{"formula": "C6H16O14", "sg": "P-1", "xc": "rVV10", "volume per atom [Å³/atom]": 7.4, "observed": "volume = 7.50 Å³/atom (295 K, diffraction)"}